Computed values

## Zn2GeSe4 (space group I-42m), (101) surface
the study of adsorption in HSE06+D4 (starting from r2SCAN's structures) results
adsorption energy of CO by HSE06+D4: -0.48 eV

## Mg<sub>5</sub>HgO<sub>6</sub> (space group C2/m)
hybrid DFT (HSE06) results
theoretical least direct gap: 3.44 eV

## SrAl<sub>2</sub>As<sub>2</sub>O<sub>7</sub> (space group R32)
DFT (r2SCAN) results
theoretical band gap: 4.78 eV

## 1T-hafnium(IV) selenide (space group P-3m1), no spin
r2SCAN+rVV10 results
formation energy: -1.54 eV per atom

## Zr<sub>4</sub>Pd<sub>2</sub>O (space group Fd-3m), (100) surface
r2SCAN+rVV10 results
surface energy: 2.12 J/m²

## Mg2Nb2O7 (space group C2/m)
DFT (r2SCAN) results
bulk modulus: 110 GPa

## PbNd₂Si₂S₈ (space group Cc, #9)
DFT (r2SCAN) results
electrons' distance to the next band at their edge: 0.26 eV
holes' least distance to the next band, among the states near their edge: 0.09 eV
hole mass in the lightest direction: 1.13 mₑ
hole mass in the heaviest direction: 6.09 mₑ
distance from the holes' edge to the other spin's: 0.00 eV
holes' distance to the next band at their edge: 0.26 eV

## Hf<sub>4</sub>TiRhSb<sub>2</sub> (space group I4/mcm), no spin
DFT (r2SCAN) results
density: 11.47 g/cm³
cohesive energy: 5.75 eV/atom
states at Fermi level: 1.135 per eV per atom

## Co<sub>3</sub>Ru<sub>4</sub> (space group R-3m), (01-15) surface
DFT (r2SCAN) results
work function: 4.31 eV

## Bi4Cu3V2O14 (space group P-1)
r2SCAN+U results
formation energy: -1.59 eV per atom

## InAl<sub>35</sub>As<sub>36</sub> (space group P-3m1), no spin
DFT (r2SCAN) results
formation energy: -0.29 eV per atom

## I-phase copper(I) tetrathiomolybdate, copper on the molybdenum site
the study of a defect in HSE06 (in r2SCAN+rVV10's lattice) results
defect's donor level by HSE06, below the conduction-band bottom: 1.78 eV
defect's acceptor level by HSE06, above the valence-band top: 1.22 eV
defect's deepest level by HSE06, from the nearer band edge: 0.77 eV

## Mn<sub>3</sub>FeGe<sub>2</sub> (space group Cm)
DFT (r2SCAN) results
largest atomic moment: 3.49 μB
magnetisation: 0.00 T
size of the spin polarisation at Fermi level: 0.00 %

## Ca2Au15Sn2 (space group R-3m)
DFT (r2SCAN) results
shear modulus: 25 GPa
Young's modulus: 69 GPa

## β-GaO(OH) (space group Pmn21)
hybrid DFT (HSE06) results
theoretical band gap: 5.30 eV
measured: GaO(OH) (Pnma): band gap 4.9 eV (nanostructure, UV-vis absorption)

## Sc<sub>4</sub>SbTe<sub>4</sub> (space group I4/m)
r2SCAN+rVV10 results
shear modulus: 36 GPa
Young's modulus: 87 GPa